DFT results

Calculations on monoclinic Sr2HfPtO6 in C2/m with PBE0+SOC yield a calculated widest gap near the Fermi level of 4.285 eV and a calculated gap between filled and empty levels of 4.285 eV. With HSE06 hybrid DFT, we obtain for BiGaO3 in Pmc21 a calculated widest gap near the Fermi level of 3.656 eV and a calculated gap between filled and empty levels of 3.656 eV. With CAM-B3LYP, we obtain for rhombohedral Sc3BPb in R-3m a calculated widest gap near the Fermi level of 1.256 eV and a calculated gap between filled and empty levels of 1.256 eV. With r2SCAN meta-GGA, we obtain for Cl substituting for Te in cinnabar CdTe in P3121 (1 in 12) a calculated widest gap near the Fermi level of 0.538 eV and a calculated gap between filled and empty levels of 0.000 eV. As measured, undoped CdTe (F-43m) has a band gap of 1.45 eV (298 K). With r2SCAN+D4, we obtain for the Al_{Zn} defect (site 4 of 4) in monoclinic Zn4STe3 in Cm (12.5% Al substitution) a calculated widest gap near the Fermi level of 1.252 eV and a calculated gap between filled and empty levels of 0.000 eV. With HSE06 hybrid DFT, we obtain for the Li_{Na} defect (site 1 of 2) in orthorhombic Na4TlI5 in Immm (1 out of 12) a calculated widest gap near the Fermi level of 3.772 eV and a calculated gap between filled and empty levels of 3.772 eV. Calculations on the neutral V_{Y} defect in cubic Ba2YAuO6 in Fm-3m (40-atom simulation cell) with DD-RSH-CAM yield a calculated widest gap near the Fermi level of 2.577 eV, a calculated gap between filled and empty levels of 0.172 eV, a net spin moment of the cell of 3 μB and a largest spin moment on one atom of 0.490 μB. With HSE06 hybrid DFT, we obtain for the neutral Si_{C} defect (next to 2 C) in orthorhombic SiC in Amm2 (48-atom simulation cell) a calculated widest gap near the Fermi level of 1.056 eV and a calculated gap between filled and empty levels of 1.056 eV. When undoped SiC (4H, P63mc) is measured, the band gap is 3.1 eV (298 K). Calculations on Bi substituting for Te (site 1 of 3) in a sheet of WMoSeTe3 (1 in 18) with HSE06 hybrid DFT (remark: doubtful: the k-mesh, or the interpolation on it, may be too coarse) yield a calculated widest gap near the Fermi level of 1.361 eV. With r2SCANh, we obtain for the Bi_{Ge} defect in orthorhombic CuGeO3 (25% Bi substitution) (remark: not the ground state; doubtful: the moment doesn't fit the electron count, so bands are partly filled on this k-mesh) a calculated widest gap near the Fermi level of 0.273 eV, a calculated gap between filled and empty levels of 0.000 eV, a net spin moment of the cell of 3.498 μB and a largest spin moment on one atom of 0.707 μB. When undoped CuGeO3 (Pmma) is measured, the optical gap is 3.5 eV (roughly, at an unstated temperature, from the absorption edge). With HSE06 hybrid DFT, we obtain for the Ni_{Cr} defect in monoclinic Cr2Si2O7 in C2/m (1 out of 6) (remark: not the ground state) a calculated widest gap near the Fermi level of 3.654 eV, a calculated gap between filled and empty levels of 0.000 eV, a net spin moment of the cell of 16 μB and a largest spin moment on one atom of 2.836 μB. Calculations on the neutral Cu_{i} defect in tetragonal FrLiPo in P4/nmm (24-atom simulation cell) with RS-DDH (remark: doubtful: the moment doesn't fit the electron count, so bands are partly filled on this k-mesh) yield a calculated widest gap near the Fermi level of 0.412 eV, a calculated gap between filled and empty levels of 0.000 eV, a net spin moment of the cell of 0.750 μB and a largest spin moment on one atom of 0.373 μB.